{"formula": "orthorhombic La₂YbNi₂", "sg": "Cmmm", "xc": "r²SCAN", "mean atomic volume [Å³ per atom]": 25.4}
{"formula": "orthorhombic Ba₂AgAu", "sg": "Amm2", "xc": "anisotropic Eliashberg theory in PBEsol", "superconducting transition temperature from anisotropic Eliashberg theory [K]": 0.0}
{"formula": "orthorhombic Pd₂Ga", "sg": "Pnma", "xc": "DFT-LDA", "mean atomic volume [Å³ per atom]": 13.9, "measured": "volume 14.54 Å³/atom (diffraction)"}
{"formula": "tetragonal BaNd₂PtO₅", "sg": "P4/mbm", "xc": "r²SCAN", "total (electronic + ionic) dielectric constant": 24.1}
{"formula": "monoclinic NaAgBi₂S₄", "sg": "C2", "xc": "r²SCAN", "crystal density [g/cm3]": 5.97, "energy relative to competing phases [meV atom⁻¹]": 5, "cohesive energy [eV/atom]": 3.12}
{"formula": "hexagonal La2O3", "sg": "P-3m1", "case": "carriers: both", "xc": "a thermal average over PBEsol's bands (fitted to HSE06's, with spin-orbit coupling)", "hole conductivity effective mass (HSE06 bands) [m_e]": 2.450}
{"formula": "tetragonal BaIn₃Ge", "sg": "I4mm", "xc": "r2SCAN, from the optical spectrum", "Drude plasma frequency [eV]": 4.05}
{"formula": "rhombohedral NaSH", "sg": "R3m", "xc": "r2SCAN+rVV10", "average electron effective mass [m_e]": 0.55}
{"formula": "orthorhombic NaGa₂", "sg": "Imma", "xc": "GGA-PBEsol", "net magnetization [μB per atom]": 0.00}
{"formula": "Hg2ZrF8", "sg": "I-42m", "xc": "self-consistent phonons (a learned potential corrected by r2SCAN, on DFT's structure as the potential relaxed it when warm)", "static ω of the softest cell-doubling phonon (T = 300 K, SCPH, r²SCAN-corrected ML potential) [cm⁻¹]": -28, "static frequency of the lowest-lying zone-centre optic mode at 300 K by SCPH with an interatomic potential corrected to the r2SCAN level [cm⁻¹]": 3, "static ω_min in the supercell (SCPH, r2SCAN-corrected ML potential, T = 300 K) [cm⁻¹]": -28, "SCPH anharmonicity parameter σ at T = 300 K with an interatomic potential corrected to the r2SCAN level": 0.39}
{"formula": "monoclinic Cs₂TeSeS", "sg": "P2₁", "xc": "r2SCAN+rVV10", "crystal density [g/cm3]": 4.52, "energy relative to competing phases [meV atom⁻¹]": 3, "cohesive energy [eV/atom]": 3.01}
{"formula": "monoclinic CsNi₂Sb₂", "sg": "C2/m", "xc": "r²SCAN", "crystal density [g/cm3]": 5.97, "energy relative to competing phases [meV atom⁻¹]": 42, "cohesive energy [eV/atom]": 3.32, "Fermi-level density of states [per eV per atom]": 0.40}
{"formula": "SbF4", "sg": "Cm", "xc": "r2SCAN+D4", "calculated VBM–CBM gap [eV]": 2.67}
{"formula": "rhombohedral Li₂TiTeO₆", "sg": "R3", "xc": "r²SCAN", "crystal density [g/cm3]": 4.81, "cohesive energy [eV/atom]": 4.90}
{"formula": "LiPb3", "sg": "Pm-3m", "xc": "derived from r2SCAN and from Eliashberg theory (on PBEsol's linear response)", "μ₀H_c(0 K) [mT]": 47}
{"formula": "rhombohedral Li₂BaMg₂Si₂", "sg": "R3̄m", "case": "temperature: 300", "xc": "scattering in proportion to the density of states in r2SCAN with spin-orbit coupling", "thermopower of the undoped material at 300 K with DOS-proportional scattering [μV K⁻¹]": -12}
{"formula": "orthorhombic Al₂SiO₅", "sg": "Imm2", "xc": "r²SCAN", "remark": "without LO-TO splitting", "highest Γ-point phonon frequency [cm⁻¹]": 1087}
{"formula": "LiNbO3-type LiOsO₃", "xc": "r²SCAN", "inverse absorption coefficient α⁻¹ at 30.4 nm from time-dependent density functional theory [nm]": 14.0, "inverse absorption coefficient α⁻¹ at 58.4 nm from time-dependent density functional theory [nm]": 6.4, "TDDFT reflectance at 30.4 nm [%]": 1.51, "TDDFT reflectance at 58.4 nm [%]": 13.0}
{"formula": "half-Heusler LiMgP", "sg": "F-43m", "xc": "r²SCAN", "mean atomic volume [Å³ per atom]": 17.9}
{"formula": "monoclinic ZrV₂H₃", "sg": "Cc", "xc": "r²SCAN", "mean atomic volume [Å³ per atom]": 9.6}
{"formula": "orthorhombic Ti₂Zn₂GaAl₃", "sg": "Cmmm", "xc": "r²SCAN", "electrical resistivity of a square nanowire 8 nm wide at 300 K (r2SCAN) [μΩ cm]": 23.2, "electronic contribution to the thermal conductivity at 300 K [W/(m K)]": 96}
{"formula": "cubic LuYAg₂", "sg": "Fm3̄m", "xc": "r²SCAN", "E_f [eV/atom]": -0.31}
{"formula": "cubic Cs₂KCoH₆", "sg": "Fm3̄m", "xc": "HSE", "calculated direct gap Eg^dir [eV]": 4.21}
{"formula": "CuGaGe2P4", "sg": "I-42m", "xc": "HSE", "mean atomic volume [Å³ per atom]": 19.5}